2H-VS2 (P63/mmc) / HSE03 / net magnetic moment: 0.3 μB per atom
K2TlVSe4 (#121), uniaxial strain ε = -2% along [001] / HSE06 / lowest optical phonon at the zone centre (negative if imaginary): 40.40 cm⁻¹
SnZn4Se5 (#44), biaxially strained by +0.5% in the (001) plane / HSE06 / computed smallest direct gap: 1.731 eV
Ba2IrO4 (#139), biaxially strained by -1% in the (110) plane / r2SCAN / lattice constant a: 4.006 Å / lattice constant c: 13.22 Å / density: 8.310 g/cm³ / mean distance to the nearest neighbour: 2.198 Å / shortest distance from Ba to its first shell of neighbours: 2.636 Å / longest distance from Ba to its first shell of neighbours: 2.860 Å [experimental value: unstrained Ba2IrO4 (K2NiF4-type layered perovskite, tetragonal, I4/mmm): a = 4.03, c = 13.333 Å]
wurtzite magnesium monosulfide / AM05 / highest zone-centre vibration of the computed cell: 345.0 cm⁻¹
chalcopyrite CuInS2 (I-42d), +3% biaxial strain in the (001) plane / SOGGA / energy relative to the unstrained cell: 7.534 meV/atom / mean in-plane stress, positive in tension: 1.969 GPa
Hf4Nb4ZnIn (Cmmm) / HSE06 / computed band gap: 0.0 eV
Ta3Mo5 (#229) / mBEEF / computed band gap: 0.0 eV
MgTl2SiTe4 (#121), uniaxial strain ε = -1.5% along [100] / r2SCAN / computed smallest direct gap: 1.011 eV
Ni2Ge (P63/mmc), +2% biaxial strain in the (0001) plane, other dimensions held / HSE06 / density of states within about 0.2 eV of the Fermi level: 0.432 states/eV per atom / energy relative to the unstrained cell: 13.86 meV/atom / mean in-plane stress, positive in tension: 9.065 GPa
Be2SSe (#122) / PBEsol / formation energy: -0.9 eV per atom
Pt7Ag (Fm-3m) / r2SCAN / formation energy: 0.0 eV per atom
TlGeGaF6 (#143) / PBEsol / static dielectric constant: 20
BeZn3Se4 (#160) / LDA / computed band gap: 1.4 eV
MgCd2HgSe4 (P3m1) / r2SCAN-L / hole mass (harmonic mean over directions): 0.220 m_e
AgNbSe3 (#63) / PET-OMat-S (machine-learned potential) / formation energy: -0.5 eV per atom
Ta2NbWRu2 (Cmmm), +3% uniaxial strain along [001], other dimensions held / PET-OMAD-S (machine-learned potential) / lowest optical phonon at the zone centre (negative if imaginary): 97.62 cm⁻¹
BaCa2As2 (P-3m1) / EV93 / computed smallest direct gap: 1.845 eV
NbAs (niobium monoarsenide) (#187) / HSE06 / density of states within about 0.2 eV of the Fermi level: 0.149 states/eV per atom
RaMgPH (#156), biaxially strained by +0.5% in the (0001) plane / HSEsol (remark: without LO-TO splitting) / highest zone-center phonon frequency: 989 cm⁻¹
Bi2O2S (bismuth oxysulphide) (#164) / WC / computed smallest direct gap: 1.943 eV
PbSnSSe (#10), biaxially strained by +0.8% in the (010) plane / MACE-MPA-0 (machine-learned potential) / lowest optical phonon at the zone centre (negative if imaginary): -82.47 cm⁻¹
ZnCdHg3STe4 (Cm) / HSE06 / mean electron effective mass: 0.05 electron masses
Au8Sn (I4/mmm) / HSE06 (remark: doubtful) / density of states within about 0.2 eV of the Fermi level: 0.224 states/eV per atom